DFT (PBEsol) gives MnAu14Sn in P4/mmm a magnetic moment of 0.28 μ_B/atom.
PBEsol+SOC predicts that NiPt in Pmma has a calculated band gap of 0.00 eV. As measured, Pt0.5Ni0.5 (alloy, disordered fcc, Fm-3m) has a band gap of 0 eV (a metal, no gap).
EAM (force field) predicts that WMo8 in I4/mmm has a stiffness matrix element C44 of 117.6 GPa, a ν_VRH of 0.300, an isotropic aggregate V_P of 6.296 km/s, an isotropic aggregate V_S of 3.367 km/s and a Debye temperature from elastic constants of 447.3 K.
PET-MAD-S 1.6 (machine-learned potential) gives ZrAgAl in Imma a heat of formation of -0.34 eV atom⁻¹.
MVS gives TiRhCu₂Ni₂ in Imm2 an average DOS within approximately ±0.2 eV of the Fermi level of 0.740 states/eV per atom.
MACE-MPA-0 (machine-learned potential) predicts that Ta₂MoSiC₄ in P3m1 has a heat of formation of 0.08 eV atom⁻¹.
rSCAN predicts that IrCoZn₂ in P4/mmm has an average DOS within approximately ±0.2 eV of the Fermi level of 0.492 states/eV per atom, a Fermi-surface average of v_F of 5.023 10⁵ m/s, a spin polarisation in the vicinity of the Fermi level of -18.49 % and a maximum site-projected spin moment of 1.596 μ_B.
rigid-ion Morse (force field) predicts that MgAl2O4 in Cmcm has a Voigt–Reuss–Hill shear modulus of 113.8 GPa, an E_VRH of 293.6 GPa, a ν_VRH of 0.290, an isotropic aggregate V_P of 9.850 km/s, an isotropic aggregate V_S of 5.356 km/s and a Debye temperature from elastic constants of 871.5 K. When MgAl2O4 (Fd-3m) is measured, the shear modulus is 107.8 GPa (293 K, resonant sphere technique) and the Debye temperature is 860 K. When MgAl2O4 (spinel, Fd-3m) is measured, the Young's modulus is 260 GPa (298 K), the Poisson's ratio is 0.26 (ceramic, Raytran spinel), the longitudinal speed of sound is 9.93 km/s and the transverse speed of sound is 5.49 km/s (298 K, zero-pressure intercept of fit to high-pressure data, sideband fluorescence).
DFT (PBEsol) predicts that CrCo₂Ge in Fm3̄m (-1.5% biaxial strain in the (110) plane) has a ρ of 9.060 g cm⁻³, an average distance from each atom to its closest neighbor of 2.413 Å, a shortest Co–neighbor distance in the first coordination shell of 2.412 Å, a distance from Co to its farthest first-shell neighbor of 2.458 Å and a relative change in the (110) interplanar spacing of 1.157 %.
PET-OMat-S (machine-learned potential) gives K₃NbSe₂Te₂ in Fmm2 a frequency of the lowest Γ-point optical mode (negative values denote imaginary frequencies) of 41.19 cm⁻¹.
TPSS gives Ta₂SnS₂Se₄ in P3m1 an average DOS within approximately ±0.2 eV of the Fermi level of 0.538 states/eV per atom.
r²SCAN+rVV10 predicts that C₄H₆N₄O₃Se₂ in P1̄ (at 1 GPa) has a mean atomic volume of 10.4 Å3/atom.
BLYP gives BaMgBiF in P4/nmm (remark: doubtful: it includes the strain energy of another functional's geometry) a heat of formation of -1.97 eV atom⁻¹.
r²SCAN+D3(BJ) gives C₁₄H₁₀N₄O₄ in P1̄ (-2.4% uniaxial strain along [100], other dimensions held) an effective mass of electrons of 3.42 m_0.
SevenNet-l3i5 (machine-learned potential) gives PbCu3O2Se2 in Fmm2 a mean atomic volume of 19.4 Å3/atom.
Stillinger-Weber (force field) gives CdS in P3m1 a mean atomic volume of 24.8 Å3/atom. When CdS (F-43m) is measured, the volume is 24.81 Å³/atom (diffraction).
SevenNet-0 (machine-learned potential) gives PWO (PbWO₄) in I4₁/amd a mean atomic volume of 18.2 Å3/atom. As measured, PbWO4 (I41/a) has a volume of 15.28 Å³/atom (diffraction).
MACE-MPA-0 (machine-learned potential) gives Ti₄NbN₄ in I4/m a heat of formation of -1.56 eV atom⁻¹.
hybrid DFT (HSE06) gives indium nitride (InN) in F4̄3m a calculated band gap of 0.53 eV. Experiment gives it a band gap of 0.61 eV (zincblende, direct).
TPSS predicts that Ti₃Pt₃GeSi₂ in Imm2 has a median photon energy hν for optical transitions of 2.930 eV.
PBEsol+DMFT predicts that La₂Fe₂Ag in Cmmm has a largest persistent d-electron local moment in the paramagnet of 0.841 μ_B, a largest instantaneous d-shell moment m_inst of 1.971 μ_B and an effective mass enhancement of 1.908.
DFT (PBEsol) predicts that Cu2RhF6 in R-3 has an average DOS within approximately ±0.2 eV of the Fermi level of 0.826 states/eV per atom, a spin polarisation in the vicinity of the Fermi level of -99.98 % and a maximum site-projected spin moment of 0.398 μ_B.
DFT (PBEsol) gives PuPd₂Si₂ in I4/mmm a mean atomic volume of 16.6 Å3/atom.
DFT (r2SCAN) predicts that Co₂Ga₃ in P3̄m1 (+1% uniaxial strain along [0001]) has a cell parameter a of 3.980 Å, a unit cell dimension c of 4.891 Å, a ρ of 8.094 g cm⁻³, an average distance from each atom to its closest neighbor of 2.415 Å, a shortest Ga–neighbor distance in the first coordination shell of 2.396 Å and a distance from Ga to its farthest first-shell neighbor of 2.899 Å.
BEEF-vdW predicts that Sc₂GeO₄ in Fd3̄m (at 4 GPa) has a mean atomic volume of 13.2 Å3/atom.
PBEsol+SOC gives Ba₂CoOsO₆ in I4/mmm (remark: not the ground state) an average DOS within approximately ±0.4 eV of the Fermi level of 0.651 states/eV per atom, a maximum site-projected spin moment of 2.546 μ_B and a maximum on-site orbital magnetic moment (absolute value) of 0.215 μ_B.
DFT (r2SCAN) predicts that stannite Cu₂HgSnS₄ (-2% biaxial strain in the (001) plane) (remark: doubtful: the gap is so narrow that the bands may be crossed or inverted) has a calculated smallest direct gap of 0.042 eV. In experiments on unstrained Cu2HgSnS4 (I-42m), the band gap is 0.83 eV (powder, UV/Vis/NIR diffuse reflectance).
hybrid DFT (HSE06) predicts that RbLaO₂ in R3̄m has an effective mass of electrons of 0.63 m_0.
DFT (r2SCAN) gives RbLiCuAs in P2₁/m (+3% biaxial strain in the (001) plane, other dimensions held) an effective mass of electrons of 0.34 m_0.
DFT (r2SCAN) gives AgMn₂SbTe₄ in I4̄2m (on the lattice of AgCu2SbTe4) an average distance from each atom to its closest neighbor of 2.643 Å and a mean distance between the manganese site and the 4 closest atoms of 2.604 Å.
PET-OMAD-S (machine-learned potential) predicts that Zr2Ni12Si7 in P-3 (-2.4% biaxial strain in the (11-20) plane) has a mean atomic volume of 11.8 Å3/atom.
hybrid DFT (HSE06) predicts that Ba6SiGeO2 in I-42m (-1.5% uniaxial strain along [110]) has a calculated band gap of 0.31 eV.